MACE-MPA-0 (machine-learned potential) gives cubic PbTiO3 (Pm-3m) a longitudinal wave velocity of the polycrystalline aggregate of 6.067 km/s, a transverse elastic wave velocity in the polycrystal of 3.335 km/s and a Debye temperature from elastic constants of 476.2 K. In the lab, PbTiO3 (P4mm) shows a Debye temperature of 337 K (polycrystal, calorimetric, specific heat).

PBE gives CoPtAgAl intermetallic (P4mm) a longitudinal wave velocity of the polycrystalline aggregate of 3.936 km/s, a transverse elastic wave velocity in the polycrystal of 1.675 km/s and a Debye temperature from elastic constants of 231.5 K.

PET-OMAD-S (machine-learned potential) predicts that Ag3Hg intermetallic (Pm-3m) (on the lattice of Ti3Hg) has a longitudinal wave velocity of the polycrystalline aggregate of 3.703 km/s, a transverse elastic wave velocity in the polycrystal of 1.752 km/s and a Debye temperature from elastic constants of 228.6 K.

PET-OMat-S (machine-learned potential) predicts that TlBr (thallium bromide) (Fm-3m) (on the lattice of TlI) has a longitudinal wave velocity of the polycrystalline aggregate of 1.436 km/s, a transverse elastic wave velocity in the polycrystal of 0.886 km/s and a Debye temperature from elastic constants of 81.78 K. Measurements on unstrained TlBr (CsCl type, Pm-3m) find a longitudinal speed of sound of 2.133 km/s (single crystal, 293 K, Hill average of single-crystal constants, ultrasonic pulse), a transverse speed of sound of 1.096 km/s (single crystal, 298 K, Hill average of single-crystal constants, ultrasonic pulse) and a Debye temperature of 115.6 K (single crystal, 298 K, from elastic constants, Hill average of single-crystal constants, ultrasonic pulse).

PET-OMat-S (machine-learned potential) predicts that YTiFe4 intermetallic (F-43m) has a longitudinal wave velocity of the polycrystalline aggregate of 4.838 km/s, a transverse elastic wave velocity in the polycrystal of 2.706 km/s and a Debye temperature from elastic constants of 368.4 K.

MEAM (force field) predicts that Ni has a longitudinal wave velocity of the polycrystalline aggregate of 5.913 km/s, a transverse elastic wave velocity in the polycrystal of 3.230 km/s and a Debye temperature from elastic constants of 483.4 K. When it is measured, the longitudinal speed of sound is 6.04 km/s (polycrystal, 295 K), the transverse speed of sound is 3 km/s (polycrystal, 295 K) and the Debye temperature is 450 K (fcc).

MACE-MPA-0 (machine-learned potential) predicts that CdTe (cadmium telluride) has a longitudinal wave velocity of the polycrystalline aggregate of 3.000 km/s, a transverse elastic wave velocity in the polycrystal of 1.477 km/s and a Debye temperature from elastic constants of 148.4 K. Experimentally, it has a longitudinal speed of sound of 3.08 km/s, a transverse speed of sound of 1.7 km/s (zincblende, 300 K) and a Debye temperature of 164 K (from elastic constants).

SevenNet-0 (machine-learned potential) gives ErAgSn intermetallic (F-43m) a longitudinal wave velocity of the polycrystalline aggregate of 3.361 km/s, a transverse elastic wave velocity in the polycrystal of 1.459 km/s and a Debye temperature from elastic constants of 167.1 K.

SevenNet-0 (machine-learned potential) predicts that As2Os2O7 (Fd-3m) has a longitudinal wave velocity of the polycrystalline aggregate of 6.482 km/s, a transverse elastic wave velocity in the polycrystal of 3.195 km/s and a Debye temperature from elastic constants of 468.9 K.

PET-MAD-S 1.6 (machine-learned potential) predicts that Se (Pm-3m) has a longitudinal wave velocity of the polycrystalline aggregate of 4.053 km/s, a transverse elastic wave velocity in the polycrystal of 1.713 km/s and a Debye temperature from elastic constants of 204.8 K. As measured, Se (amorphous) has a longitudinal speed of sound of 1.83 km/s and a transverse speed of sound of 0.96 km/s (290 K). As measured, Se (hexagonal, P3121) has a Debye temperature of 150 K (low-temperature value).

PET-OMat-S (machine-learned potential) predicts that Ca2NiMoO6 (calcium nickel molybdenum oxide) (Fm-3m) has a longitudinal wave velocity of the polycrystalline aggregate of 7.056 km/s, a transverse elastic wave velocity in the polycrystal of 3.768 km/s and a Debye temperature from elastic constants of 547.8 K.

GFN1-xTB (tight binding) predicts that W has a longitudinal wave velocity of the polycrystalline aggregate of 5.117 km/s, a transverse elastic wave velocity in the polycrystal of 2.776 km/s and a Debye temperature from elastic constants of 358.1 K. Measurements on it find a longitudinal speed of sound of 5.2 km/s (typical value), a transverse speed of sound of 2870 m/s (bcc) and a Debye temperature of 388 K (bcc, 0 K, calorimetric).

PET-OMat-S (machine-learned potential) predicts that NiInSn intermetallic (F-43m) has a longitudinal wave velocity of the polycrystalline aggregate of 3.935 km/s, a transverse elastic wave velocity in the polycrystal of 2.076 km/s and a Debye temperature from elastic constants of 253.9 K.

PBE predicts that ScAlO3 (scandium aluminum oxide) (Pm-3m) has a longitudinal wave velocity of the polycrystalline aggregate of 9.537 km/s, a transverse elastic wave velocity in the polycrystal of 5.618 km/s and a Debye temperature from elastic constants of 869.8 K. As measured, ScAlO3 (perovskite, Pnma) has a longitudinal speed of sound of 10.08 km/s (isotropic aggregate) and a transverse speed of sound of 5.72 km/s (isotropic aggregate value).

r2SCAN+rVV10 gives SnSe (tin selenide) (P6_3/mmc) a longitudinal wave velocity of the polycrystalline aggregate of 3.724 km/s, a transverse elastic wave velocity in the polycrystal of 1.997 km/s and a Debye temperature from elastic constants of 221.3 K. In experiments on SnSe (Pnma), the transverse speed of sound is 1250 m/s (ultrasonic pulse echo) and the Debye temperature is 189 K (polycrystal, calorimetric, T^3 term of the low-temperature heat capacity). In experiments on SnSe (α, Pnma), the longitudinal speed of sound is 2717 m/s.

MS2 gives PbSe (lead selenide) (Fm-3m) (on the lattice of PbS) a longitudinal wave velocity of the polycrystalline aggregate of 3.750 km/s, a transverse elastic wave velocity in the polycrystal of 1.976 km/s and a Debye temperature from elastic constants of 221.9 K. Experimentally, unstrained PbSe (Fm-3m) has a Debye temperature of 138 K (200 K, calorimetric). Experimentally, unstrained PbSe (NaCl type, Fm-3m) has a longitudinal speed of sound of 3.22 km/s and a transverse speed of sound of 1760 m/s.

MACE-MPA-0 (machine-learned potential) predicts that BaRh2 (Fd-3m) has a longitudinal wave velocity of the polycrystalline aggregate of 3.763 km/s, a transverse elastic wave velocity in the polycrystal of 1.768 km/s and a Debye temperature from elastic constants of 215.3 K. As measured, it has a Debye temperature of 178 K (calorimetric, T³ term of the low-temperature heat capacity).

PET-MAD-S 1.6 (machine-learned potential) predicts that NaBaF3 (sodium barium fluoride) (Pm-3m) has a longitudinal wave velocity of the polycrystalline aggregate of 4.864 km/s, a transverse elastic wave velocity in the polycrystal of 2.852 km/s and a Debye temperature from elastic constants of 383.1 K.

PBE+D3(BJ) gives Sr3AsBi (Pm-3m) a longitudinal wave velocity of the polycrystalline aggregate of 3.566 km/s, a transverse elastic wave velocity in the polycrystal of 2.138 km/s and a Debye temperature from elastic constants of 206.5 K.

PBE predicts that 2H-Si0.5Ge0.5 has a longitudinal wave velocity of the polycrystalline aggregate of 6.227 km/s, a transverse elastic wave velocity in the polycrystal of 3.820 km/s and a Debye temperature from elastic constants of 448.8 K.

CHGNet 0.3.0 (machine-learned potential) predicts that CdAl2O4 (cadmium aluminum oxide) (Fd-3m) (on the lattice of ZnAl2O4) has a longitudinal wave velocity of the polycrystalline aggregate of 7.524 km/s, a transverse elastic wave velocity in the polycrystal of 2.564 km/s and a Debye temperature from elastic constants of 406.2 K.

r2SCAN+SOC predicts that TaRuSb (tantalum ruthenium antimonide) (F-43m) has a longitudinal wave velocity of the polycrystalline aggregate of 5.057 km/s, a transverse elastic wave velocity in the polycrystal of 2.596 km/s and a Debye temperature from elastic constants of 322.1 K.

LDA predicts that GaAs (gallium arsenide) (Pa-3) (on the lattice of InAs) (remark: doubtful: the k-mesh, or the interpolation on it, may be too coarse) has a longitudinal wave velocity of the polycrystalline aggregate of 3.432 km/s, a transverse elastic wave velocity in the polycrystal of 2.218 km/s and a Debye temperature from elastic constants of 249.0 K. Measurements on unstrained GaAs (F-43m) find a longitudinal speed of sound of 5.15 km/s (acoustic velocity for backward Brillouin scattering), a transverse speed of sound of 3.35 km/s (300 K) and a Debye temperature of 360 K (effective value at 300 K).

PBE+D3 gives 3C-SiC (F-43m) a longitudinal wave velocity of the polycrystalline aggregate of 12.14 km/s, a transverse elastic wave velocity in the polycrystal of 7.712 km/s and a Debye temperature from elastic constants of 1157 K. Experiment gives it a longitudinal speed of sound of 11.2 km/s (cubic) and a Debye temperature of 1200 K (3C, quoted as acoustic-phonon Debye temperature, approximate). Experiment gives SiC (phase not stated) a transverse speed of sound of 7750 m/s (ceramic, ultrasonic pulse-echo).

PET-OMat-S (machine-learned potential) gives RbNb2O6 (rubidium niobium oxide) (Fd-3m) a longitudinal wave velocity of the polycrystalline aggregate of 6.375 km/s, a transverse elastic wave velocity in the polycrystal of 3.733 km/s and a Debye temperature from elastic constants of 480.2 K.

PET-OMat-S (machine-learned potential) predicts that fcc Fe (Fm-3m) has a longitudinal wave velocity of the polycrystalline aggregate of 5.201 km/s, a transverse elastic wave velocity in the polycrystal of 3.338 km/s and a Debye temperature from elastic constants of 501.3 K. Measurements on Fe (Im-3m) find a longitudinal speed of sound of 5.95 km/s (polycrystal, 295 K). Measurements on Fe (cubic) find a transverse speed of sound of 3.23 km/s (0 K). Measurements on Fe (phase not stated) find a Debye temperature of 453 K (32 to 95 K, calorimetric, heat capacity Debye fit).

PBE gives SnOS (P2_13) (remark: doubtful) a longitudinal wave velocity of the polycrystalline aggregate of 4.359 km/s, a transverse elastic wave velocity in the polycrystal of 1.456 km/s and a Debye temperature from elastic constants of 192.7 K.

PET-OMat-S (machine-learned potential) gives V6PtSi (vanadium platinum silicide) (Pm-3) a longitudinal wave velocity of the polycrystalline aggregate of 6.208 km/s, a transverse elastic wave velocity in the polycrystal of 3.332 km/s and a Debye temperature from elastic constants of 466.1 K.

MACE-MPA-0 (machine-learned potential) gives Ce3InO (Pm-3m) a longitudinal wave velocity of the polycrystalline aggregate of 3.959 km/s, a transverse elastic wave velocity in the polycrystal of 2.172 km/s and a Debye temperature from elastic constants of 249.4 K.

MACE-MPA-0+D3(BJ) (machine-learned potential) gives CdSc2O4 (cadmium scandium oxide) (Fd-3m) a longitudinal wave velocity of the polycrystalline aggregate of 6.607 km/s, a transverse elastic wave velocity in the polycrystal of 3.239 km/s and a Debye temperature from elastic constants of 460.3 K.

SevenNet-l3i5+D3(BJ) (machine-learned potential) gives MgTiO3 (magnesium titanium oxide) (Pm-3m) a longitudinal wave velocity of the polycrystalline aggregate of 9.194 km/s, a transverse elastic wave velocity in the polycrystal of 4.888 km/s and a Debye temperature from elastic constants of 728.1 K. As measured, MgTiO3 (R-3) has a Debye temperature of 687 K (from elastic constants, from the density and sound velocities measured by Liebermann). As measured, MgTiO3 (ilmenite structure, R-3) has a longitudinal speed of sound of 8.38 km/s (polycrystal) and a transverse speed of sound of 4.49 km/s (polycrystal).

PET-OMAD-S (machine-learned potential) predicts that HfNb3C4 (hafnium niobium carbide) (P-43m) has a longitudinal wave velocity of the polycrystalline aggregate of 6.046 km/s, a transverse elastic wave velocity in the polycrystal of 2.785 km/s and a Debye temperature from elastic constants of 385.3 K.